Calculated properties

Task: estimate the r²SCAN result for rhodium (Rh).
Answer: atomic volume 14 A^3/atom
In the lab, it shows a volume of 13.75 Å³/atom (diffraction).

Task: estimate the PBEsol result for hexagonal RuCu (P6̄m2).
Answer: atomic volume 13 A^3/atom

Task: estimate the r²SCAN result for AlB2-type molybdenum diboride.
Answer: atomic volume 9 A^3/atom
Measurements on MoB2 (P6/mmm) find a volume of 8.27 Å³/atom (diffraction).

Task: estimate the PBEsol result for KTlO2 (R-3m).
Answer: atomic volume 16 A^3/atom

Q: What does Tersoff (force field) give for 6H-silicon carbide (P63mc (form 1) before relaxation)?
A: The atomic volume is 10 A^3/atom.
In the lab, it shows a volume of 10.36 Å³/atom (6-layer polytype, diffraction).

Task: estimate the SevenNet-0 (machine-learned potential) result for fluorite-type LaH2 (Fm-3m) (+2% biaxial strain in the (001) plane).
Answer: atomic volume 15 A^3/atom
As measured, unstrained LaH2 (Fm-3m) has a volume of 15.09 Å³/atom (diffraction).

Q: What does GFN1-xTB (tight binding) give for rock-salt lead selenide (-1% [001] uniaxial strain)?
A: The atomic volume is 26 A^3/atom.
Experiment gives unstrained PbSe (Fm-3m) a volume of 28.71 Å³/atom (diffraction).

Q: What does PET-OMAD-S (machine-learned potential) give for LuTiH4 (P4/mmm)?
A: The atomic volume is 8 A^3/atom.

Task: estimate the LDA result for Ga2AlSb3 (I-4m2).
Answer: atomic volume 28 A^3/atom

Task: estimate the r²SCAN result for alpha-tantalum ((001) biaxial strain, ε = -0.5%).
Answer: atomic volume 18 A^3/atom
Experimentally, unstrained Ta (Im-3m) has a volume of 18.06 Å³/atom (diffraction).

Task: estimate the LAK result for CuAg2Sn (Fm-3m).
Answer: atomic volume 19 A^3/atom

Task: estimate the PBEsol result for α-quartz silica ((0001) biaxial strain, ε = +1.5%).
Answer: atomic volume 13 A^3/atom
When unstrained SiO2 (P3221) is measured, the volume is 13.03 Å³/atom (diffraction).

Q: What does PET-OMat-S (machine-learned potential) give for gallium arsenide (GaAs) (-2.4% [110] uniaxial strain)?
A: The atomic volume is 23 A^3/atom.
In the lab, unstrained GaAs (F-43m) shows a volume of 22.59 Å³/atom (diffraction).

Task: estimate the PET-OMat-S (machine-learned potential) result for w-BN (P63mc) (-2.4% biaxial strain in the (10-10) plane).
Answer: atomic volume 6 A^3/atom
In the lab, unstrained BN (F-43m) shows a volume of 5.91 Å³/atom (diffraction).

Q: What does MEAM (force field) give for molybdenum (Mo) (pressure: 2.5 GPa)?
A: The atomic volume is 15 A^3/atom.
Experiment gives Mo (Im-3m) at ambient pressure a volume of 15.57 Å³/atom (diffraction).

Q: What does PBEsol give for hexagonal TaMoC₂ (P6̄m2)?
A: The atomic volume is 11 A^3/atom.

Task: estimate the PBEsol+D3(BJ) result for hexagonal lanthanum oxide (P3̄m1) (pressure: 10 GPa).
Answer: atomic volume 15 A^3/atom
Experimentally, La2O3 (Ia-3) at ambient pressure has a volume of 18.62 Å³/atom (diffraction).

Q: What does PBE give for hcp magnesium (P6₃/mmc)?
A: The atomic volume is 23 A^3/atom.
Experimentally, it has a volume of 23.79 Å³/atom (diffraction).

Task: estimate the PBEsol result for B2 RhY (Pm-3m).
Answer: atomic volume 19 A^3/atom
As measured, RhY (Pm-3m) has a volume of 19.77 Å³/atom (diffraction).

Q: What does PBE give for Ca2ZnN2 (I4/mmm)?
A: The atomic volume is 16 A^3/atom.
Experimentally, Ca2ZnN2 (I4/mmm) has a volume of 16.26 Å³/atom (diffraction).

Task: estimate the PBEsol result for SrZn2P2 (P-3m1).
Answer: atomic volume 20 A^3/atom

Task: estimate the PBEsol result for tetragonal YGaN₂ (P4̄m2).
Answer: atomic volume 14 A^3/atom

Task: estimate the r²SCAN result for cubic potassium fluoride (KF) (Fm3̄m).
Answer: atomic volume 19 A^3/atom
In experiments on it, the volume is 19.11 Å³/atom (diffraction).

Q: What does PBE give for CuAu-ordered Ga₀.₅Al₀.₅N?
A: The atomic volume is 11 A^3/atom.

Q: What does r2SCAN+D3(BJ) give for tetragonal Ti₂RuCu (P4mm)?
A: The atomic volume is 14 A^3/atom.

Q: What does LDA give for cubic CdCo₂Ge (Fm3̄m)?
A: The atomic volume is 12 A^3/atom.

Task: estimate the r²SCAN result for aluminum (Al) ((001) biaxial strain, ε = +1.5%) (remark: doubtful: the k-mesh, or the interpolation on it, may be too coarse).
Answer: atomic volume 16 A^3/atom
Measurements on unstrained Al (Fm-3m) find a volume of 16.41 Å³/atom (diffraction).

Task: estimate the PBE result for niobium (Nb).
Answer: atomic volume 18 A^3/atom
In the lab, it shows a volume of 18.56 Å³/atom (diffraction).

Task: estimate the PBEsol result for δ-AuSn.
Answer: atomic volume 23 A^3/atom
When AuSn (P63/mmc) is measured, the volume is 22.35 Å³/atom (diffraction).

Q: What does BLYP give for zinc-blende Si₀.₅Ge₀.₅ ((001) biaxial strain, ε = +1%)?
A: The atomic volume is 23 A^3/atom.

Task: estimate the PET-OMAD-S+D3(BJ) (machine-learned potential) result for magnesium oxide (MgO).
Answer: atomic volume 9 A^3/atom
Measurements on it find a volume of 9.34 Å³/atom (diffraction).

Task: estimate the r²SCAN result for B2 YZn (Pm-3m) (-2% biaxial strain in the (001) plane).
Answer: atomic volume 22 A^3/atom
In experiments on unstrained YZn (Pm-3m), the volume is 22.56 Å³/atom (diffraction).